When the (110) tetragonal TaNbRu2 surface [P4/mmm] (slab thickness = 6.4 Å) is calculated with GGA-PBEsol, the surface energy is 2.64 J m-2.

When the (001) tetragonal RuPd2NiGe2 surface [P-4m2] (slab thickness = 6.5 Å) is calculated with LDA, the N(E) within ~0.2 eV of E_F is 1.207 states/eV per atom.

We ran LDA (VWN) on a sheet of 4H-SnS2 [P63mc] (2 layers) and found that its computed direct band gap is 1.573 eV. When bulk SnS2 (CdI2 type (C6), P-3m1) is measured, the smallest direct gap is 2.88 eV (direct transition, optical absorption).

We ran r2SCAN+rVV10 on monoclinic Sb8Te5S7 [Pm] and found that its electron effective mass is 0.30 mₑ.

When the (11-20) surface of Al2NP [R3m] (6.9 Å film) is calculated with GGA-PBE, the E_vac − E_CBM is 3.92 eV.

When orthorhombic CoNiSi2 [Pmc21] is calculated with GGA-PBEsol, the average volume per atom is 11.6 Å3/atom.

When an As-for-P substitution (As(P)) (site 3 of 3) in tetragonal Sr2Cu6P5 [I4/mmm] (x_As = 20%) is calculated with r²SCAN, the lattice constant a is 4.114 angstrom, the c is 24.91 angstrom, the mean distance between the dopant and its 5 nearest neighbours is 2.484 angstrom and the relative variation of the volume per atom is 2.611 %.

When the (010) monoclinic Al4P3As surface [Cm] (slab thickness = 9.8 Å) is calculated with r²SCAN, the IP is 5.86 eV.

We ran r²SCAN on Cs2PtI6 [Fm-3m] and found that its computed largest energy gap near the Fermi level is 0.740 eV and its computed HOMO-LUMO energy gap ΔE_HL is 0.740 eV. As measured, it has an optical gap of 1.3 eV (powder, UV-vis-NIR with integrating sphere).

We ran GGA-PBE on the (100) monoclinic CoPt2Ni3 surface [C2/m] (slab thickness = 19.2 Å) and found that its mean nearest-neighbour distance is 2.544 angstrom, its separation of the film's two opposite outermost atomic planes is 16.99 angstrom and its minimum nearest-neighbour distance is 2.507 angstrom.

When a 2D sheet of molybdomenite (lead(II) selenite) (1 monolayer) is calculated with LDA (remark: doubtful), the directional harmonic mean hole mass ⟨1/m_h*⟩⁻¹ is 2.474 mₑ.

We ran PET-OMAD-S (machine-learned potential) on monoclinic SrCaZn4P4 [C2/m] and found that its average volume per atom is 19.2 Å3/atom.

When the (001) surface of diamond-cubic Ge [Fd-3m] (8.5 Å film, hydrogen-capped) is calculated with PBE0@PBE, the computed direct band gap is 2.709 eV.

When a 2D sheet of monoclinic PdTaNbS6 [Cm] (thickness of 2 layers) is calculated with LDA, the work function Φ is 5.78 eV.

We ran PBE+D3(BJ) on a 2D sheet of monoclinic CdGeI4 [Pm] (thickness of 2 layers) and found that its E_vac − E_CBM is 3.98 eV.

When the (11-20) rhombohedral MgCd4Se3Te2 surface [R3m] (slab thickness = 6.6 Å) is calculated with MACE-MPA-0+D3(BJ) (machine-learned potential), the surface energy is 0.41 J m-2.